DFT results

Within LDA, delafossite CuInO2 is found to have a calculated widest DOS gap near the Fermi level EF of 0.211 eV and a calculated E_LUMO − E_HOMO of 0.211 eV.
Within optB88-vdW, CdSnSb2 in P3m1 is found to have a softest optical mode frequency at q = 0 (negative if unstable) of 29.10 cm^-1.
Within MACE-MPA-0 (machine-learned potential), the (010) face of FeNiB2 in #31 (d_slab = 15.3 Å) is found to have a specific surface energy of 2.3 J m-2.
CsRbPt3S4 in Fmm2 was studied in GGA-PBEsol, where its volume equals 26 A^3/atom.
When MgO2 (Pa-3) is measured, a = 4.839 Å (nanostructure, powder XRD matched to a JCPDF card). MgO2 in Pa-3 was studied in GGA-PBE, where its lattice constant a equals 4.889 Å.
Within GGA-PBEsol, NaAsF6 in Fm-3m is found to have a calculated direct band gap of 5.125 eV.
SnSi2Ge3 in #156 was studied in MACE-MPA-0 (machine-learned potential), where its volume equals 24 A^3/atom.
Va_Li^0 in LiInO2 in #141 (+1.2% biaxial strain in the (001) plane, 32-atom supercell) was studied in GGA-PBE, where its total magnetic moment per cell equals 1 Bohr magnetons and its maximum local spin moment equals 0.161 Bohr magnetons.
AuCuSn2 in #156 was studied in GGA-PBEsol, where its enthalpy of formation equals -0.2 eV/atom.
Va_Lu^0 in fluorite-type LuH2 (calculated in a cell of 24 atoms) was studied in r²SCAN (remark: doubtful: the average over energy may be far from the value at the Fermi level itself, and can even change the other way), where its density of states N(E) averaged over approximately EF ± 0.4 eV equals 0.180 states/eV per atom.
LaYI6 in #146 was studied in PBE+D3(BJ), where its ε(0) equals 8.
The (101) surface of Ni2TlS2 in I4/mmm (10.7 Å film) was studied in GGA-PBEsol, where its density of states N(E) averaged over approximately EF ± 0.2 eV equals 0.901 states/eV per atom.